DFT results

- monoclinic Sr2CoB2O6 (space group C2/m), lanthanum dopant on a strontium site, site fraction 1/6: GGA-PBEsol (remark: not the ground state) calculated widest DOS gap near the Fermi level EF 0.847 eV, calculated energy separation between the highest filled and lowest empty states 0.000 eV [observed: undoped Sr2CoB2O6 (C2/m): band gap = 3.5 eV (powder, UV-vis diffuse reflectance)]
- InAl2BAs4 (space group R3m): PET-OMAD-S (machine-learned potential) bulk modulus 70 GPa
- monoclinic intermetallic Ca5Ag (space group C2/m), neutral calcium vacancy (12-fold site), 36-atom supercell: r2SCAN meta-GGA electronic density of states near the Fermi level (within about 0.4 eV) 1.007 states/eV per atom
- trigonal magnesium diiodide (MgI2) (space group P3m1), isolated sheet, thickness 1 layer: GW (G0W0 from r2SCAN) calculated Eg (direct) 6.925 eV
- orthorhombic titanium iridium oxide (Ti3IrO) (space group Cmcm), lead dopant on an iridium site, site fraction 1/6: r2SCAN meta-GGA substitutional energy 2.97 eV
- tetragonal barium selenide (Ba2Se3) (space group I4_1md), (110) surface, t_film = 12.8 Å: GGA-PBEsol surface energy γ 0.37 J m-2
- Sr2Y2Au2Se3S3 (space group Pm): PET-OMAD-S (machine-learned potential) (remark: doubtful: the cell and its end members may not have kept one structure) mixing energy relative to SrYAuSe3 and SrYAuS3 in the P21/m structure 32.05 meV atom⁻¹
- t-hafnium(IV) oxide, iron dopant on a hafnium site, 12.5% Fe doping: r2SCAN+rVV10 (remark: doubtful) calculated widest DOS gap near the Fermi level EF 1.533 eV [observed: undoped HfO2 (P21/c): band gap = 5.9 eV]